Computed values

1. alpha-cristobalite SiO2 in P41212: DFT-LDA (remark: doubtful: it includes the strain energy of another functional's geometry) formation energy from the elements -3.1 eV per atom [experimental value: formation enthalpy = -907.6 kJ/mol, or -3.1357 eV/atom (low-cristobalite, 298 K)]
2. wurtzite BN(11-20) slab, 3.8 Å thick layer: revPBE electron affinity 3.9 eV [experimental value: BN (cubic, F-43m): electron affinity = -0.3 eV]
3. Pb3S2Se(11-20) slab in No. 164, 4.2 Å thick layer: DFT (PBEsol) mean nearest-neighbor separation 2.711 Å, separation of the film's two opposite outermost atomic planes 2.094 Å, minimum interatomic distance 2.689 Å
4. Ti2N2O in No. 36: MACE-MPA-0 (machine-learned potential) lowest ω_opt(Γ) (< 0 if imaginary) 79.79 cm⁻¹
5. molybdenum cobalt silicide (MoCoSi) in No. 216, (110) surface, 3.9 Å thick layer: DFT (PBE) DOS near EF (about ±0.2 eV) 1.144 states/eV per atom, spin polarization ratio near the Fermi energy -5.48 %, largest local magnetic moment (spin contribution) 0.081 μB
6. SnSSe in No. 156, 2D sheet, 1L nanosheet: HSE06 hybrid DFT (remark: doubtful) electron affinity 5.2 eV
7. barium strontium niobium oxide (BaSrNb2O6) in No. 123: SCAN DOS near EF (about ±0.4 eV) 0.232 states/eV per atom
8. indium telluride (InTe) in No. 12, (010) surface, 4.5 Å thick layer: PBE+D3(BJ) theoretical smallest direct gap 0.985 eV [experimental value: bulk InTe (I4/mcm): band gap = 0.22 eV (polycrystal, optical absorption)]
9. rubidium chloride (RbCl) in No. 65, substitutional Ba impurity at the Rb site (BaRb), -1.2% equibiaxial strain parallel to (110), Ba doping level 25%: PBE0 (remark: doubtful: the moment doesn't fit the electron count, so bands are partly filled on this k-mesh) theoretical largest Eg near the Fermi energy 5.620 eV, theoretical occupied-unoccupied gap 0.000 eV, total magnetic moment per cell 0.778 μB, largest local magnetic moment (spin contribution) 0.112 μB [experimental value: undoped RbCl (rocksalt, Fm-3m): band gap = 8.2 eV (80 K, direct, Γ15(3/2)-Γ1 interband threshold, optical absorption)]
10. Ag-Au-Cu-Al compound AgAuCu2Al8 in No. 21: r2SCAN meta-GGA DOS near EF (about ±0.4 eV) 0.306 states/eV per atom
11. CuZrSiAs in No. 129: PET-OMat-S (machine-learned potential) V/N 16 Å^3/atom
12. TiGe2SiO8 in No. 59: DFT (PBEsol) electron effective mass 0.94 m₀
13. β-Ag2Te in P21/c, (010) surface, 4.5 Å film: vdW-DF-cx (remark: doubtful: it includes the strain energy of another functional's geometry) surface formation energy 0.5 J/m2
14. indium gallium aluminum arsenide (In3GaAl2As6) in No. 156, neutral interstitial H atom (H_i), 36-atom simulation cell, with respect to the elemental phases: DFT (PBE) (remark: doubtful: it includes the strain energy of another functional's geometry) E_form 1.4 eV
15. NiCoB2 in P21/m, (001) surface, 16.0 Å film: r2SCAN meta-GGA DOS near EF (about ±0.2 eV) 0.453 states/eV per atom
16. 3C-SiC(110) slab, 13.9 Å slab, dangling bonds saturated with H: HSE06@PBE E_vac − E_VBM 5.7 eV
17. Ru-Al compound Ru2Al3, slab model of the (001) surface, film thickness ~7 Å: r2SCAN meta-GGA E_vac − EF 3.4 eV
18. rhombohedral FeBiO3, substitutional Pb impurity at the Bi site (PbBi), 1 out of 6: revPBE total magnetic moment per cell 1 μB, largest local magnetic moment (spin contribution) 3.754 μB
19. ferroelectric LiNbO3 in R3c, (11-20) surface, 7.7 Å film: DFT (PBEsol) E_vac − E_VBM 7.2 eV
20. hafnium titanium silicide (HfTiSi4) in No. 12, (001) surface, 6.4 Å thick layer: DFT (PBEsol) surface formation energy 1.8 J/m2
21. Ge2SiN4 in No. 6, substitutional Sb impurity at the Si site (SbSi) (site 1 of 2), dopant: Sb, 16.7%: DFT (PBE) lattice constant a 8.051 Å, length of lattice vector b 3.102 Å, lattice parameter c 8.025 Å, average distance from the dopant site to its 4 nearest neighbors 2.085 Å, relative change in mean atomic volume 3.089 %
22. chalcopyrite Ga2PAs in No. 122: GFN1-xTB (tight binding) VRH shear modulus G 33.73 GPa, Young's modulus (Voigt–Reuss–Hill average) 86.00 GPa, C11 94.83 GPa, C12 47.67 GPa, C13 48.24 GPa, C33 94.65 GPa
23. MoNbS2Se2 in No. 156, neutral interstitial F atom (F_i), 24-atom supercell at -0.8% (0001) epitaxial strain: PBE+D3(BJ) DOS near EF (about ±0.4 eV) 0.211 states/eV per atom
24. Td-WTe2, 2D sheet, 1L nanosheet: DFT-LDA (remark: doubtful: it includes the strain energy of another functional's geometry) formation energy from the elements -0.1 eV per atom